Calculated properties

1. NbTaSSe3 [P3m1], Se-site Te (Te_Se) (site 2 of 6), substituted fraction x = 1/18: PBE+D3(BJ) lattice constant a 3.400 Å, lattice constant c 24.51 Å, mean distance from the doped site to its 3 nearest neighbours 2.791 Å, change in volume per atom 0.903 %
2. Ge2N2O, (110)-cut slab, ~9 Å thick, outermost N replaced by P: HSEsol electron affinity 4.91 eV
3. Al3MgB8 [P6/mmm], neutral Al monovacancy (V_Al) (site 2 of 2), 48-atom cell, μi = μi(pure element): DFT (PBE) (remark: doubtful) defect formation energy 0.07 eV
4. Ni2Fe3 [C2/m]: DFT (PBEsol) lattice constant a 11.49 Å, lattice constant b 3.972 Å, lattice constant c 2.421 Å, density 8.680 g/cm³, mean distance to the nearest neighbour 2.399 Å, β of the conventional cell 99.26 °
5. MnP-type NiSi [Pnma], (100) surface, 5.1 Å film: DFT (PBEsol) surface energy 2.38 J/m²
6. Ga2TeSe [Cm]: PBE+D3 (remark: doubtful: it includes the strain energy of another functional's geometry) energy of formation -0.41 eV per atom
7. AuSb2 (001) [Pa-3], 6.8 Å thick film: revPBE density of states within about 0.2 eV of the Fermi level 0.660 states/eV per atom
8. ordered In0.4Ga0.6N [Cm], neutral N monovacancy (V_N) (site 2 of 5), calculated in a cell of 30 atoms: hybrid DFT (HSE06) computed widest gap near the Fermi level 1.377 eV, computed gap between filled and empty levels 0.000 eV, largest spin moment on one atom 0.078 μB [experiment: In0.4Ga0.6N (alloy, P63mc): band gap = 2.05 eV (film, optical transmission)]
9. AlBN2 [P-4m2], Si substituting for Al, 1 in 8: LAK (remark: doubtful: it includes the strain energy of another functional's geometry) substitution energy 2.77 eV
10. ScZr [P3m1]: DFT (LDA) density of states within about 0.4 eV of the Fermi level 1.435 states/eV per atom
11. ordered Ge0.4Si0.6 (001) [C2/m], 16.1-Å-thick slab passivated with hydrogen: DFT (r2SCAN) ionization potential 4.83 eV
12. WNbSSe3 [P3m1], neutral W monovacancy (V_W), 24-atom cell, μi = μi(pure element): DFT (PBEsol) (remark: doubtful: it includes the strain energy of another functional's geometry) defect formation energy 4.57 eV
13. Cd2AsCl (11-20) [R3m], 4.4 Å thick film: PBE+D3(BJ) electron affinity 3.68 eV
14. FeB-type HfSi, neutral Si monovacancy (V_Si), silicon-rich, 32 atoms/cell: LAK (remark: doubtful: it includes the strain energy of another functional's geometry) defect formation energy 2.32 eV
15. Hf4C3N [R-3m]: optB88-vdW density of states within about 0.4 eV of the Fermi level 0.145 states/eV per atom
16. Hf6C5 [C2/m]: DFT (LDA) density of states within about 0.4 eV of the Fermi level 0.232 states/eV per atom
17. ZnTe, Zn-site Al (Al_Zn), with 6.25% aluminum: DFT (PBE) lattice constant a 6.208 Å, mean distance from the doped site to its 4 nearest neighbours 2.705 Å, change in volume per atom 1.419 %
18. PtCs2Cl6 [Fm-3m], Cl-site S (S_Cl), substituted fraction x = 1/24: DFT (PBE) net spin moment of the cell 1 μB, largest spin moment on one atom 0.465 μB
19. monoclinic HfO2 [P21/c]: HSE06@PBE computed smallest direct gap 5.907 eV [experiment: smallest direct gap = 5.61 eV (monoclinic, powder, 300 K, diffuse reflectance)]
20. GaB5As6 [Cm]: DFT (PBE) volume 15.3 Å³ per atom
21. TaHfTe4 [P2/m]: MS2 density of states within about 0.4 eV of the Fermi level 0.494 states/eV per atom
22. 4H-SnS2 [P63mc], sheet, 1 layer: PBE+D3(BJ) electron affinity 5.20 eV [experiment: SnS2 (P-3m1): electron affinity = 4.16 eV (single crystal, 300 K, slight surface contamination, possible band bending, XPS and IPES)]
23. Pd (111), 9.1 Å thick film: DFT (r2SCAN) work function 5.28 eV [experiment: work function = 5.55 eV ((111) face)]
24. rutile TiO2 [P42/mnm], (001) surface, 7.4 Å film: PW91 electron affinity 4.05 eV [experiment: TiO2 (rutile, P42/mnm): electron affinity = 4 eV (single crystal, vacuum-reduced n-type, derived using Au work function 4.9 eV, Au Schottky barrier height)]